{"formula": "rhombohedral Al4C3", "sg": "R-3m", "case": "+1.12% shear strain between [1-100] and [0001]", "xc": "r²SCAN", "remark": "without LO-TO splitting", "top optical phonon [cm⁻¹]": 883, "measured": "unstrained Al4C3 (R-3m): highest zone-centre phonon = 864.4 cm⁻¹ (powder, Raman)"}
{"formula": "Pb6S3SeTe2", "sg": "C2/m", "xc": "PBEsol", "remark": "without LO-TO splitting", "top optical phonon [cm⁻¹]": 187}
{"formula": "Pb4SSe2Te", "sg": "P4/mmm", "case": "(001)-plane biaxial strain: -0.5%", "xc": "PET-MAD-S 1.6 (machine-learned potential)", "remark": "without LO-TO splitting", "top optical phonon [cm⁻¹]": 182}
{"formula": "CsTlHfF6", "sg": "P312", "xc": "PBEsol", "remark": "without LO-TO splitting", "top optical phonon [cm⁻¹]": 565}
{"formula": "sulfur", "sg": "P3221", "xc": "PET-OMat-S+D3(BJ) (machine-learned potential)", "remark": "doubtful: it relaxed to a cell whose proportions differ from the given one's by over 8%; without LO-TO splitting", "top optical phonon [cm⁻¹]": 492, "measured": "S (orthorhombic S8, Fddd): highest zone-centre phonon = 470 cm⁻¹ (powder, Raman)"}
{"formula": "CdHg3Se2STe", "sg": "Cm", "xc": "PBEsol", "remark": "without LO-TO splitting", "top optical phonon [cm⁻¹]": 246}
{"formula": "TaCuGe2", "sg": "P4/mmm", "xc": "LDA", "remark": "without LO-TO splitting", "top optical phonon [cm⁻¹]": 238}
{"formula": "AgCuF6", "sg": "R-3", "xc": "HSE06", "remark": "without LO-TO splitting", "top optical phonon [cm⁻¹]": 558}
{"formula": "Cd2GeSiAs4", "sg": "I-4", "case": "at 3 GPa", "xc": "r²SCAN", "remark": "without LO-TO splitting", "top optical phonon [cm⁻¹]": 397}
{"formula": "Ca6S5Se", "sg": "C2/m", "case": "-3% [100] uniaxial strain, lateral dimensions fixed", "xc": "PBEsol", "remark": "without LO-TO splitting", "top optical phonon [cm⁻¹]": 287}
{"formula": "Cd4Zn3S6Se", "sg": "R3m", "case": "-1% biaxial strain in the (0001) plane", "xc": "SevenNet-l3i5 (machine-learned potential)", "remark": "without LO-TO splitting", "top optical phonon [cm⁻¹]": 312}
{"formula": "AuGeTe4", "sg": "C2/m", "xc": "HSE06", "remark": "without LO-TO splitting", "top optical phonon [cm⁻¹]": 172}
{"formula": "HfTaSi", "sg": "Ima2", "xc": "PET-OMat-S (machine-learned potential)", "remark": "without LO-TO splitting", "top optical phonon [cm⁻¹]": 383}
{"formula": "BaAlBO3F2", "sg": "P63/m", "xc": "r²SCAN", "remark": "without LO-TO splitting", "top optical phonon [cm⁻¹]": 1290}
{"formula": "YCdGa", "sg": "P63mc", "case": "at 4 GPa", "xc": "HSE06", "remark": "without LO-TO splitting", "top optical phonon [cm⁻¹]": 207}
{"formula": "In5N2PAs2", "sg": "R3m", "case": "(0001)-plane biaxial strain: +2.4%", "xc": "PET-OMAD-S (machine-learned potential)", "remark": "without LO-TO splitting", "top optical phonon [cm⁻¹]": 511}
{"formula": "In4Ga3P3As4", "sg": "R3m", "case": "+3% uniaxial strain along [0001]", "xc": "PBEsol", "remark": "without LO-TO splitting", "top optical phonon [cm⁻¹]": 338}
{"formula": "GaSb3N3As", "sg": "P3m1", "xc": "HSE06", "remark": "doubtful: this method may have relaxed the cell to another structure than the given one; without LO-TO splitting", "top optical phonon [cm⁻¹]": 636}
{"formula": "BSi2P", "sg": "I-42d", "case": "at 2 GPa", "xc": "r²SCAN", "remark": "without LO-TO splitting", "top optical phonon [cm⁻¹]": 779}
{"formula": "Cs6H4IBr", "sg": "C2/m", "xc": "PBEsol", "remark": "without LO-TO splitting", "top optical phonon [cm⁻¹]": 629}
{"formula": "CrSn2", "sg": "I4/mmm", "xc": "PBEsol", "remark": "without LO-TO splitting", "top optical phonon [cm⁻¹]": 220}
{"formula": "VIr5", "sg": "P4/mmm", "xc": "PBEsol", "remark": "without LO-TO splitting", "top optical phonon [cm⁻¹]": 281}
{"formula": "HgCd3O4", "sg": "Pmmm", "case": "-1.5% uniaxial deformation along [010]", "xc": "BEEF-vdW", "remark": "without LO-TO splitting", "top optical phonon [cm⁻¹]": 374}
{"formula": "open-framework silicon (Si24)", "case": "[010]–[001] shear strain: +3.38%", "xc": "PBEsol", "remark": "without LO-TO splitting", "top optical phonon [cm⁻¹]": 527, "measured": "unstrained Si (diamond cubic, Fd-3m): highest zone-centre phonon = 520 cm⁻¹ (single crystal, micro-Raman)"}